DFT results

Ca2Au2Pb (P4/mbm), (100) surface, 7.9 Å film by WC (remark: doubtful: it includes the strain energy of another functional's geometry) => surface energy 0.9 J/m²
Mg3TeO6 (R-3), neutral H_i, 40 atoms per supercell by PBEsol => largest shift of a host atom 0.385 Å
Al5P2As3 (Cm) by PET-OMAD-S (machine-learned potential) (remark: without LO-TO splitting) => highest zone-center phonon 420 cm⁻¹
monoclinic ZrO2, H_O (3-fold site), 1 of 16 replaced by PBEsol => lattice constant a 5.135 Å, lattice constant b 5.203 Å, lattice constant c 5.309 Å, mean distance from the doped site to its 3 nearest neighbours 2.131 Å, change in volume per atom -0.123 %
AgCdSb3 (I4mm), two-dimensional (2D) nanosheet, thickness of 2 layers by rVV10 => density of states within about 0.2 eV of the Fermi level 0.474 states/eV per atom
ordered CdS0.8Se0.2 (R3m) by PET-OMAD-S (machine-learned potential) => volume 25 Å³ per atom
SnGeSiN4(010) slab (P21/m), film 6.3 angstroms in thickness by PET-OMat-S (machine-learned potential) => surface energy 1.7 J/m²
Mg4PbP2As2 (P4/mmm), neutral V_P, 36 atoms per supercell by PBE (remark: doubtful: the cells may differ in a second way, such as a distortion that only some of them made, so their differences needn't come from the stated change) => density of states within about 0.4 eV of the Fermi level 0.249 states/eV per atom
TiAl(010) slab (C2/m), film 4.4 angstroms in thickness by r2SCAN => work function 3.6 eV
ScAlO3 (R3c), neutral V_Al, 40-atom supercell, elemental reference states by r2SCAN => formation energy 12.9 eV
NaLiNb2O6 (R3) by SevenNet-0 (machine-learned potential) => volume 13 Å³ per atom
NaAuTe (P63/mmc), I_Te, 1 of 8 replaced by MACE-MPA-0 (machine-learned potential) => substitution energy 0.0 eV
rock-salt ScN (Fm-3m), Zr substituting for Sc, 1 in 16 by PBE => lattice constant a 4.515 Å, mean distance from the doped site to its 6 nearest neighbours 2.241 Å, change in volume per atom 0.266 %
NaYS2 (R-3m) by PBEsol => lattice constant a 3.934 Å, lattice constant c 19.75 Å, density 3.312 g/cm³, mean distance to the nearest neighbour 2.765 Å, mean distance from Y to its 6 nearest neighbours 2.722 Å; vs measured: a = 3.96 Å (X-ray diffraction)
RuPt4 (I4/mmm) by PBE => density of states within about 0.2 eV of the Fermi level 1.249 states/eV per atom, shear modulus (Hill average) 99.68 GPa, Young's modulus (Hill average) 265.5 GPa, elastic constant C11 434.1 GPa, elastic constant C12 158.1 GPa, elastic constant C13 204.3 GPa
Sc2Ta2Al3 (Cmmm), neutral Ta-on-Al antisite, 28-atom cell, from the pure elements by PBEsol => formation energy 1.6 eV